Simulation summary

| formula | space group | case | functional | result | measured |
|---|---|---|---|---|---|
| CoNi3O4 | Cmmm | +2% uniaxial strain along [001] | DFT-PBE | computed band gap 0.0 eV | - |
| Sn2GeSi | C2/m | +4.5% biaxial strain in the (100) plane, other dimensions held | GFN1-xTB (tight binding) | total energy per atom referenced to zero strain 46.21 meV/atom; average in-plane normal stress (+ tensile, − compressive) 5.471 GPa | - |
| Ga3AlO6 | Cm | uniaxial strain ε = -1% along [010] | DFT-PBEsol | conduction-band effective mass 0.27 m0 | - |
| CaMgAsBr | Pmm2 | - | SevenNet-0 (machine-learned potential) | cell volume per atom 33 Å^3/atom | - |
| Mg2Zn2S3Se | P3m1 | +1.6% biaxial strain in the (10-10) plane | BLYP+D3 | computed band gap 2.0 eV | - |
| SnAu | P63/mmc | - | WC | formation energy from the elements -0.1 eV atom⁻¹ | formation enthalpy = -30.5 kJ/mol (at 273 K, by metal solution calorimetry) |
| NiHgSi4 | P4/mmm | at p = 6 GPa | MACE-MPA-0 (machine-learned potential) | cell volume per atom 16 Å^3/atom | - |
| NaGdGa6 | P4/mmm | -1.5% biaxial strain parallel to (110) | PW91 | density of states within about 0.2 eV of the Fermi energy 0.501 states/eV per atom; DOS spin polarization near EF -6.86 %; highest spin magnetic moment among all atomic sites 6.977 μB | - |
| YGa2Al3N6 | P3m1 | - | DFT-PBE | hole effective mass (harmonic mean over directions) 1.030 m0 | - |
| γ-GaSe | R3m | +2.4% biaxial strain in the (0001) plane | PET-OMAD-S+D3(BJ) (machine-learned potential) | cell volume per atom 24 Å^3/atom | unstrained GaSe (P63/mmc): volume = 24.13 Å³/atom (diffraction) |
| In4GaAl2P7 | R3m | at 1 GPa | DFT-PBE | hole effective mass (harmonic mean over directions) 0.222 m0 | - |
| EuGa3Al | I4mm | uniaxial strain ε = +2.4% along [001] | SevenNet-0 (machine-learned potential) | cell volume per atom 21 Å^3/atom | - |
| Zr3Ta2Nb2N7 | R3m | - | PET-OMAD-S (machine-learned potential) | formation energy from the elements -1.5 eV atom⁻¹ | - |
| β-Ga2O3 | C2/m | +2% biaxial strain parallel to (100) | GFN1-xTB (tight binding) | cell volume per atom 11 Å^3/atom | unstrained Ga2O3 (C2/m): volume = 10.44 Å³/atom (273 K, diffraction) |
| YSc5In2N8 | R3m | uniaxial strain ε = +4.5% along [11-20] | DFT-PBE | computed band gap 0.6 eV | - |
| LiBiBr4 | - | 2D sheet, under an in-plane biaxial strain of +1% | LDA+SOC | conduction-band effective mass 0.49 m0 | - |
| ZrHf7Si8 | Pmmm | at p = 4 GPa | DFT-r2SCAN | density of states within about 0.4 eV of the Fermi energy 0.455 states/eV per atom | - |
| FeNi3 | I4/mmm | - | DFT-PBE | computed band gap 0.0 eV | - |
| Fe2Au7Cu19 | P4mm | - | DFT-PBE | formation energy from the elements 0.0 eV atom⁻¹ | - |
| Sc2Ge2Te5 | P-3m1 | - | DFT-HSE06 | computed band gap 1.1 eV | - |
| SnMoS3Se | P3m1 | - | B3LYP | computed band gap 0.0 eV | - |
| TiW2NbCo8 | P3m1 | - | DFT-PBEsol | density of states within about 0.4 eV of the Fermi energy 1.477 states/eV per atom; DOS spin polarization near EF -0.81 %; highest spin magnetic moment among all atomic sites 0.095 μB | - |
| Li2ZrWO6 | P4/m | - | PBE+U | minimum optical phonon frequency ω_min at the Γ point (imaginary modes negative) -259.8 1/cm | - |
| GeSe | - | 2D sheet, +4.8% uniaxial strain along the shortest lattice vector, other dimensions fixed | DFT-PBEsol | electron affinity 3.8 eV | - |
| Ge3Si | P-3m1 | +2% biaxial (11-20) strain at constant perpendicular cell length | Tersoff (force field) | minimum optical phonon frequency ω_min at the Γ point (imaginary modes negative) 73.65 1/cm | - |
| Zn6S2Se3Te | Cm | uniaxial strain ε = -3.6% along [010] | DFT-PBEsol | distance from sulfur to the furthest atom in its first coordination sphere 2.338 Å; average lateral strain 1.062 % | - |
| SnZnSe2 | R3m | - | rev-vdW-DF2 | formation energy from the elements -0.4 eV atom⁻¹ | - |
| SrCaHf2O6 | P4/mmm | - | MACE-MPA-0 (machine-learned potential) | minimum optical phonon frequency ω_min at the Γ point (imaginary modes negative) -185.4 1/cm | - |
| Ga3P2As | P3m1 | shear strain of +5.4% between the [1-100] and [0001] directions | PET-OMat-S (machine-learned potential) | total energy per atom referenced to zero strain 8.195 meV/atom; shear component of the stress tensor 2.251 GPa | - |
| GaAlAs2 | P-4m2 | constrained to the GaAlP2 lattice | GW (G0W0@PBE) | computed band gap 1.8 eV | - |
| Bi2Te3 | - | 2D sheet, under an in-plane biaxial strain of +0.75% | DFT-PBE | average nearest-neighbor distance 3.125 Å; height difference Δz between the highest and lowest atoms 7.513 Å; d_min(Bi–first shell) 3.085 Å; distance from bismuth to the furthest atom in its first coordination sphere 3.286 Å | - |
| NaBiTi2O6 | C2/m | - | MACE-MPA-0 (machine-learned potential) | total energy with respect to the R3 structure 10.83 meV/atom | - |